Computed values

Formula & Symmetry & System & Method & Remark & Result & expt. \\
\hline
Fe1 Ni3 S4 & P$\bar{4}$3m, #215 & - & HSEsol & doubtful & calculated band gap 0.0 eV & - \\
Pb1 S4 Sn2 Zn1 & Pmm2, #25 & - & DFT-PBEsol & - & formation energy -0.4 eV/atom & - \\
Cd3 F6 S2 Si1 & P$\bar{3}$m1, #164 & - & r²SCAN+D3(BJ) & - & electron effective mass 0.41 m_e & - \\
F4 La2 Se2 Sr1 & I4/mmm, #139 & - & DFT-PBEsol & - & lowest optical phonon at the zone centre (negative if imaginary) 66.42 cm⁻¹ & - \\
α-MoB$_2$ & - & -0.5% uniaxial deformation along [1$\bar{1}$00] & HISS & - & volume 8 Å³/atom & unstrained MoB2 (P6/mmm): volume = 8.27 Å³/atom (diffraction) \\
Al2 Ir3 Ta1 & P4/mmm, #123 & external pressure of 5 GPa & DFT-PBEsol & - & density of states within about 0.2 eV of the Fermi level 0.259 states/eV per atom & - \\
Ti2CuAl & Pmmm & - & DFT (r2SCAN) & - & calculated band gap 0.0 eV & - \\
As1 La2 Mg2 Sb2 & I4/mmm, #139 & - & MACE-MPA-0 (machine-learned potential) & - & volume 29 Å³/atom & - \\